monoclinic YLuH2O2S2 [Pm, no. 6] was studied in LAK, where its theoretical lowest direct band-gap energy E_dir equals 3.762 eV. CdZn4O5 [Immm] was studied in DFT-LDA, where its theoretical lowest direct band-gap energy E_dir equals 0.660 eV. trigonal ZnS [P3m1, no. 156] was studied in HISS, where its theoretical lowest direct band-gap energy E_dir equals 3.928 eV. Experiment gives ZnS (sphalerite, F-43m) a band gap of 3.7 eV (0 K). trigonal AgGaSe2 [P3m1, no. 156] was studied in HSE06 hybrid DFT, where its theoretical lowest direct band-gap energy E_dir equals 1.045 eV. Experiment gives AgGaSe2 (I-42d) a band gap of 1.83 eV. monoclinic Mg4HgS2Te3 [Cm, no. 8] (on the lattice of Cd4HgS2Te3) was studied in HSE06 hybrid DFT, where its theoretical lowest direct band-gap energy E_dir equals 1.933 eV. monoclinic InSeF [C2/m, no. 12] was studied in HSE06+D3(BJ), where its theoretical lowest direct band-gap energy E_dir equals 2.268 eV and its hole effective mass mh* harmonically averaged over directions equals 0.665 m_0. Within r2SCANh, tetragonal Mg2GeO4 [I-42d, no. 122] is found to have a theoretical lowest direct band-gap energy E_dir of 4.901 eV. Measurements on Mg2GeO4 (spinel, Fd-3m) find an optical gap of 5.1 eV (film, spectroscopic ellipsometry). Within r2SCAN meta-GGA, monoclinic ordered In0.5Ga0.5Cl3 [C2, no. 5] is found to have a theoretical lowest direct band-gap energy E_dir of 4.451 eV.